First-principles data

When Ge2SbAsTe5 in P3m1 is calculated with optB88-vdW, the atomic volume is 31 A^3/atom.
We ran PET-OMAD-S (machine-learned potential) on epsilon-Cu3Sn in Pmmn (-3% uniaxial strain along [001]) and found that its atomic volume is 14 A^3/atom. As measured, unstrained Cu3Sn (Pmmn) has a volume of 14.05 Å³/atom (diffraction).
We ran DFT (PBE) on KSbO2S in P4mm and found that its atomic volume is 20 A^3/atom.
We ran MACE-MPA-0 (machine-learned potential) on Zr3Ti2O10 in I4/mmm (pressure: 1.5 GPa) and found that its atomic volume is 11 A^3/atom.